DFT results

[DFT (PBEsol)] Pb3HgTe4 in P-1, #2, P-1 order: volume = 32 Å³/atom
[optPBE-vdW] TaNO2F6 in C2/m, #12, at 1 GPa: volume = 13 Å³/atom
[SevenNet-0 (machine-learned potential)] Fe3Pb in P6_3/mmc, #194: volume = 14 Å³/atom
[HSE06+D3(BJ)] BaBi4O6Br2 in I4/mmm, #139: volume = 19 Å³/atom
[MACE-MPA-0 (machine-learned potential)] WGeO4 in P-421m: volume = 11 Å³/atom
[PET-MAD-S 1.6 (machine-learned potential)] In2GaAs3 in C2/m, #12: volume = 23 Å³/atom
[r2SCAN meta-GGA] stannite-type Cu2HgSiTe4, -2% uniaxial strain along [100]: volume = 28 Å³/atom
[PET-OMAD-S (machine-learned potential)] Ga6AlAsSb6 in R3m, #160, +1% biaxial strain in the (0001) plane: volume = 28 Å³/atom
[rev-vdW-DF2] SbGaSe2Te in R3m, #160, at 4 GPa: volume = 24 Å³/atom
[r2SCAN+D3(BJ)] C2H4N2S2 in P2_1/c, #14, at 2 GPa: volume = 11 Å³/atom
[MEAM (force field)] MoPt in Pmma, #51, -1% uniaxial strain along [100]: volume = 15 Å³/atom
[DFT-LDA] Mo4Ir in I4/m, #87: volume = 15 Å³/atom
[rev-vdW-DF2] NbW3SSe7 in P3m1, #156, at 1.5 GPa: volume = 20 Å³/atom
[rVV10] C6H8N10O10 in P-1, +0.5% biaxial strain in the (001) plane: volume = 10 Å³/atom [lab value: unstrained C6H8N10O10 (P-1): volume = 10.11 Å³/atom (173 K, diffraction)]
[HSE06 hybrid DFT] Pb3CdSnS5 in R3m, #160: volume = 25 Å³/atom
[MEAM (force field)] B2 PdCu: volume = 13 Å³/atom [lab value: volume = 13.34 Å³/atom (diffraction)]
[N12] PbGe3Si14C2 in Pm, #6: volume = 19 Å³/atom
[r2SCAN meta-GGA] NbCu3Al in Cmcm, #63, -0.75% uniaxial strain along [001]: volume = 13 Å³/atom
[SevenNet-l3i5 (machine-learned potential)] PbHg2Te3 in P-3m1, #164: volume = 31 Å³/atom
[PET-OMAD-S (machine-learned potential)] Li2Al2SeS3 in P1, P1 order with 58% unlike pairs: volume = 20 Å³/atom
[r2SCAN meta-GGA] Zn6Te5Se in I222, #23: volume = 25 Å³/atom
[r2SCAN meta-GGA] CdPb2Sn3Te5Se in Cm, #8: volume = 32 Å³/atom
[PET-OMAD-S (machine-learned potential)] Al4As3Sb in P-4m2, #115: volume = 24 Å³/atom
[MACE-MPA-0 (machine-learned potential)] MnFeZn4 in Immm: volume = 14 Å³/atom
[MACE-MPA-0+D3(BJ) (machine-learned potential)] Y2S2Se in Immm, #71: volume = 27 Å³/atom
[rev-vdW-DF2] Bi2S2Se in R3m, #160: volume = 27 Å³/atom
[DFT-LDA] MnCu4Cd5 in P4/mmm, #123: volume = 15 Å³/atom
[HSE06 hybrid DFT] Ga2Al4P3Sb3 in P-4m2, #115, P-4m2 order with 22% unlike pairs: volume = 25 Å³/atom
[DFT-LDA] CsKGe2Bi2 in P3m1: volume = 34 Å³/atom
[PET-OMat-S (machine-learned potential)] LiTaO3 in Pnma, at 3 GPa: volume = 10 Å³/atom [lab value: LiTaO3 (R3c) at ambient pressure: volume = 10.56 Å³/atom (diffraction)]
[PET-OMat-S (machine-learned potential)] Co3AlNi4 in P2/m, #10: volume = 11 Å³/atom
[r2SCAN+D3(BJ)] C15H30InN3O3S3 in P-1, #2: volume = 10 Å³/atom